With HSE06, we obtain for CsCdBiBr6 (space group P312) a cell length a of 7.369 angstrom, a c-axis lattice parameter of 8.125 angstrom, a ρ_calc of 4.058 g/cm³ and an avg. NN distance rNN of 2.907 angstrom.

With HSE06, we obtain for SrNiO3 (space group P63mc) (-1.5% biaxial strain in the (11-20) plane) a cell length a of 5.353 angstrom, a c-axis lattice parameter of 4.706 angstrom, a ρ_calc of 5.467 g/cm³, an avg. NN distance rNN of 2.004 angstrom, a shortest bond length from O to its first coordination sphere of 1.840 angstrom and a first-shell O bond distance (max.) of 1.851 angstrom.

Calculations on vacancy-ordered double perovskite Rb2SeBr6 (ε_[111] = -2.4%, uniaxial) with HSE06 yield a cell length a of 10.70 angstrom, a ρ_calc of 3.954 g/cm³, an avg. NN distance rNN of 2.824 angstrom, a shortest bond length from Rb to its first coordination sphere of 3.740 angstrom, a first-shell Rb bond distance (max.) of 3.822 angstrom and an average transverse strain of 0.576 %.

With r2SCAN+D3(BJ), we obtain for C6H4S4 (space group P-1) (at 0.5 GPa) a cell length a of 7.676 angstrom, a lattice parameter b of 8.260 angstrom, a c-axis lattice parameter of 12.56 angstrom, a ρ_calc of 1.780 g/cm³, an avg. NN distance rNN of 1.306 angstrom and a shortest bond length from C to its first coordination sphere of 1.079 angstrom. When C6H4S4 (P-1) is measured, a = 8.31, b = 12.78, c = 7.958 Å (100 K, X-ray diffraction, on the paper's own axes).

Calculations on Rh3Pt4 (space group Immm) (at 4 GPa) with r2SCAN yield a cell length a of 2.736 angstrom, a lattice parameter b of 3.860 angstrom, a c-axis lattice parameter of 19.17 angstrom, a ρ_calc of 17.87 g/cm³, an avg. NN distance rNN of 2.720 angstrom and a shortest bond length from Rh to its first coordination sphere of 2.713 angstrom.

Calculations on rhombohedral Pb7S3Se3Te (space group R3m, rhombohedral) (-2% (0001) biaxial strain) with r2SCAN yield a cell length a of 4.256 angstrom, a c-axis lattice parameter of 75.97 angstrom, a ρ_calc of 7.989 g/cm³, an avg. NN distance rNN of 3.030 angstrom, a shortest bond length from Te to its first coordination sphere of 3.203 angstrom and a first-shell Te bond distance (max.) of 3.203 angstrom.

Calculations on Ba2CaTaO6 (space group C2/m) (-1% biaxial strain in the (001) plane) with r2SCAN yield a cell length a of 10.31 angstrom, a lattice parameter b of 5.944 angstrom, a c-axis lattice parameter of 6.069 angstrom, a ρ_calc of 6.434 g/cm³, an avg. NN distance rNN of 2.167 angstrom and a shortest bond length from Ta to its first coordination sphere of 1.986 angstrom.

With r2SCAN+D3(BJ), we obtain for trigonal Ga8Se5S3 (space group P3m1, trigonal) a cell length a of 3.689 angstrom, a c-axis lattice parameter of 31.71 angstrom, a ρ_calc of 4.661 g/cm³, an avg. NN distance rNN of 2.406 angstrom, a shortest bond length from S to its first coordination sphere of 2.360 angstrom and a first-shell S bond distance (max.) of 2.361 angstrom.

With r2SCAN, we obtain for rhombohedral InGaAl3P5 (space group R3m, rhombohedral) (+2.4% (0001) biaxial strain) a cell length a of 4.018 angstrom, a c-axis lattice parameter of 47.66 angstrom, a ρ_calc of 3.143 g/cm³, an avg. NN distance rNN of 2.388 angstrom, a shortest bond length from P to its first coordination sphere of 2.352 angstrom and a first-shell P bond distance (max.) of 2.552 angstrom.

Calculations on orthorhombic Ti5Al (space group Cmmm, orthorhombic) (+1.6% (001) biaxial strain) with r2SCAN yield a cell length a of 4.133 angstrom, a lattice parameter b of 12.46 angstrom, a c-axis lattice parameter of 3.975 angstrom, a ρ_calc of 4.320 g/cm³, an avg. NN distance rNN of 2.865 angstrom and a shortest bond length from Ti to its first coordination sphere of 2.863 angstrom.

Calculations on tetragonal TiWMn (space group I4mm, tetragonal) with r2SCAN yield a cell length a of 2.998 angstrom, a c-axis lattice parameter of 9.409 angstrom, a ρ_calc of 11.26 g/cm³, an avg. NN distance rNN of 2.573 angstrom, a shortest bond length from Ti to its first coordination sphere of 2.607 angstrom and a first-shell Ti bond distance (max.) of 3.187 angstrom.

Calculations on orthorhombic Ti2NbSn (space group Cmcm, orthorhombic) with r2SCAN yield a cell length a of 6.240 angstrom, a lattice parameter b of 9.735 angstrom, a c-axis lattice parameter of 4.744 angstrom, a ρ_calc of 7.084 g/cm³ and an avg. NN distance rNN of 2.779 angstrom.